## ScNO₄ in I4₁/amd, tetragonal
DFT (LDA) results
remark: without LO-TO splitting
highest zone-center phonon frequency: 940 cm-1

## SiGe in Pmm2
GFN1-xTB (tight binding) results
remark: without LO-TO splitting
highest zone-center phonon frequency: 429 cm-1
experimental value: Si0.5Ge0.5 (diamond-type random alloy, Fd-3m): highest zone-centre phonon 490 cm⁻¹ (film, 300 K, Raman scattering)